DFT results

1. RuV7 (I4/mmm): DFT-r2SCAN cell length a 4.207 Å, c lattice constant 11.90 Å, density 7.217 g cm⁻³, nearest-neighbor distance averaged over all atoms 2.551 Å, minimum first-shell distance around V 2.543 Å, longest V bond length in the first coordination shell 3.035 Å
2. HfTe4Ti (P2/m): r2SCAN+rVV10 cell length a 6.662 Å, unit cell dimension b 3.886 Å, c lattice constant 6.742 Å, density 7.009 g cm⁻³, nearest-neighbor distance averaged over all atoms 2.807 Å, β (conventional cell) 90.05 ° [experimental value: c = 6.578 Å (X-ray diffraction, on the paper's own axes)]
3. Si2Sn (P3m1): DFT-PBEsol cell length a 4.105 Å, c lattice constant 20.14 Å, density 3.952 g cm⁻³, nearest-neighbor distance averaged over all atoms 2.440 Å
4. BrPPbSr (R3m): r2SCAN+rVV10 cell length a 4.249 Å, c lattice constant 23.68 Å, density 5.459 g cm⁻³, nearest-neighbor distance averaged over all atoms 2.947 Å
5. SrRuO3 (P21/m): DFT-HSE06 cell length a 6.190 Å, unit cell dimension b 3.172 Å, c lattice constant 6.514 Å, density 6.333 g cm⁻³, nearest-neighbor distance averaged over all atoms 2.027 Å, β (conventional cell) 104.0 ° [experimental value: SrRuO3 (orthorhombic, Pnma): density = 6.484 g/cm³]
6. CrZn12 (Im-3): DFT-r2SCAN (remark: not the ground state) cell length a 7.302 Å, density 7.137 g cm⁻³, nearest-neighbor distance averaged over all atoms 2.650 Å
7. GeNi3Pd2Si3 (Amm2): DFT-r2SCAN cell length a 3.579 Å, unit cell dimension b 10.80 Å, c lattice constant 6.019 Å, density 7.790 g cm⁻³, nearest-neighbor distance averaged over all atoms 2.382 Å, minimum first-shell distance around Ge 2.559 Å
8. STe (P1), at 2 GPa: DFT-PBEsol cell length a 3.935 Å, unit cell dimension b 4.001 Å, c lattice constant 10.53 Å, density 5.489 g cm⁻³, nearest-neighbor distance averaged over all atoms 2.401 Å, longest S bond length in the first coordination shell 2.558 Å
9. C22H14N2 (P2_1/c): r2SCAN+D3(BJ) cell length a 9.442 Å, unit cell dimension b 5.192 Å, c lattice constant 15.14 Å, density 1.478 g cm⁻³, nearest-neighbor distance averaged over all atoms 1.157 Å, β (conventional cell) 112.0 °
10. Bi5Hg2Pb (Cm), (010) biaxial strain, ε = +1.6%: DFT-PBEsol cell length a 9.867 Å, unit cell dimension b 8.687 Å, c lattice constant 7.017 Å, density 11.65 g cm⁻³, nearest-neighbor distance averaged over all atoms 3.124 Å, minimum first-shell distance around Hg 3.050 Å
11. C5Ta4Ti (R-3m): DFT-r2SCAN cell length a 3.140 Å, c lattice constant 38.40 Å, density 12.64 g cm⁻³, nearest-neighbor distance averaged over all atoms 2.215 Å
12. Hf2ZrSe6 (R-3): HSE06+D3 cell length a 6.492 Å, c lattice constant 19.00 Å, density 6.625 g cm⁻³, nearest-neighbor distance averaged over all atoms 2.663 Å
13. 1T-zirconium ditelluride, +1% strain applied along the [11-20] axis: r2SCAN+D3(BJ) cell length a 3.987 Å, c lattice constant 6.688 Å, density 6.211 g cm⁻³, nearest-neighbor distance averaged over all atoms 2.900 Å, minimum first-shell distance around Te 2.900 Å, longest Te bond length in the first coordination shell 2.908 Å [experimental value: unstrained ZrTe2 (P-3m1): density = 6.38 g/cm³; unstrained ZrTe2 (octahedral, P-3m1): a = 3.95, c = 6.63 Å (metal-rich sample)]
14. CdPb4Se5 (Immm): DFT-HSE06 cell length a 4.271 Å, unit cell dimension b 6.130 Å, c lattice constant 21.46 Å, density 7.898 g cm⁻³, nearest-neighbor distance averaged over all atoms 2.963 Å
15. C18H19Cl2FeN6O3S2 (Cc): rVV10 cell length a 8.783 Å, unit cell dimension b 22.11 Å, c lattice constant 11.44 Å, density 1.670 g cm⁻³, nearest-neighbor distance averaged over all atoms 1.213 Å, β (conventional cell) 91.29 ° [experimental value: a = 8.948, b = 22.429, c = 11.469 Å (single crystal, 293 K, single-crystal X-ray diffraction, on the paper's own axes)]
16. α-sodium carbonate: DFT-HSE06 cell length a 5.218 Å, c lattice constant 6.281 Å, density 2.376 g cm⁻³, nearest-neighbor distance averaged over all atoms 1.680 Å, minimum first-shell distance around Na 2.338 Å, longest Na bond length in the first coordination shell 2.619 Å [experimental value: a = 5.22, c = 6.75 Å (α, Na2SO4(I) type, high-temperature hexagonal phase); Na2CO3 (monoclinic, C2/m): density = 2.533 g/cm³ (293 K)]
17. C16Co3CrNO14 (P21/m), at 4 GPa: r2SCAN+rVV10 cell length a 8.145 Å, unit cell dimension b 9.821 Å, c lattice constant 10.91 Å, density 2.507 g cm⁻³, nearest-neighbor distance averaged over all atoms 1.221 Å, minimum first-shell distance around Co 1.739 Å
18. AlGaIn6Sb8 (Amm2): DFT-r2SCAN cell length a 9.137 Å, unit cell dimension b 9.131 Å, c lattice constant 12.88 Å, density 5.437 g cm⁻³, nearest-neighbor distance averaged over all atoms 2.737 Å
19. monoclinic Cu2S3Si (Cc), (001) biaxial strain, ε = -1.5%: DFT-HSE06 cell length a 6.256 Å, unit cell dimension b 11.06 Å, c lattice constant 6.348 Å, density 3.982 g cm⁻³, nearest-neighbor distance averaged over all atoms 2.166 Å, minimum first-shell distance around Cu 2.275 Å [experimental value: Cu2S3Si (low-temperature form, Cc): a = 5.29, c = 10.156 Å (298 K, on the paper's own axes); unstrained Cu2S3Si (low-temperature, Cc): density = 3.63 g/cm³]
20. LuNOV (P4/mmm), (001) biaxial strain, ε = +4.5%: DFT-HSE06 cell length a 3.400 Å, c lattice constant 4.422 Å, density 8.312 g cm⁻³, nearest-neighbor distance averaged over all atoms 2.211 Å, minimum first-shell distance around O 2.211 Å, longest O bond length in the first coordination shell 2.404 Å
21. Se3Ta2 (P2_1/m), (001) biaxial strain, ε = +1.5%: DFT-r2SCAN cell length a 6.710 Å, unit cell dimension b 3.477 Å, c lattice constant 9.223 Å, density 9.579 g cm⁻³, nearest-neighbor distance averaged over all atoms 2.577 Å, minimum first-shell distance around Se 2.519 Å [experimental value: Se3Ta2 (P21/m): a = 6.495, b = 3.408, c = 9.206 Å (cell quoted from ICSD 42982, on the paper's own axes); unstrained Se3Ta2 (Mo2S3 type, P21/m): density = 10.04 g/cm³ (X-ray density, X-ray diffraction)]
22. Ag5Ca4Sr (P4/mmm), (001) biaxial strain, ε = -0.5%: DFT-r2SCAN cell length a 3.733 Å, c lattice constant 18.51 Å, density 5.069 g cm⁻³, nearest-neighbor distance averaged over all atoms 3.198 Å, minimum first-shell distance around Sr 3.374 Å, longest Sr bond length in the first coordination shell 3.833 Å
23. O5TiW (Amm2), (010) biaxial strain, ε = -2%: DFT-r2SCAN cell length a 3.687 Å, unit cell dimension b 3.844 Å, c lattice constant 12.47 Å, density 5.859 g cm⁻³, nearest-neighbor distance averaged over all atoms 1.868 Å, minimum first-shell distance around Ti 1.846 Å
24. In2Ga3Al3As8 (P3m1): DFT-HSE06 cell length a 4.076 Å, c lattice constant 26.88 Å, density 4.806 g cm⁻³, nearest-neighbor distance averaged over all atoms 2.480 Å, minimum first-shell distance around Al 2.469 Å, longest Al bond length in the first coordination shell 2.483 Å